Computed values

According to HSE12s, chalcopyrite ZnSnAs2 in I-42d has a calculated widest gap near the Fermi level of 0.818 eV and a calculated gap between filled and empty levels of 0.818 eV. In experiments on it, the band gap is 0.75 eV.

According to WC, wakefieldite (YVO4) has a volume of 13.2 Å³ per atom. Experiment gives YVO4 (I41/amd) a volume of 13.28 Å³/atom (diffraction).

At the PBEsol+SOC level, CrRh3 in Pm-3m shows a density of states within about 0.2 eV of the Fermi level of 0.924 states/eV per atom, a largest spin moment on one atom of 1.718 μB and a largest orbital moment on one atom, in size of 0.020 μB.

According to HISS, the (100) surface of Si3Ge2Sn in I-4m2 (8.0 Å film, hydrogen-capped) has an ionization energy of 4.89 eV.

According to HSE06, a freestanding sheet of ZrSn4S10 has a calculated widest gap near the Fermi level of 1.829 eV and a calculated gap between filled and empty levels of 1.829 eV.

At the r2SCAN level, PtPb2 in I4/mcm shows a volume of 23.8 Å³ per atom.

At the r2SCAN level, the (100) facet of orthorhombic In5AsSb4 in Imm2 (d_slab = 9.1 Å) shows a calculated band gap of 1.08 eV.

At the r2SCAN level, the (001) facet of orthorhombic LaRuIn4 in Pmma (d_slab = 14.8 Å) shows a calculated band gap of 0.00 eV.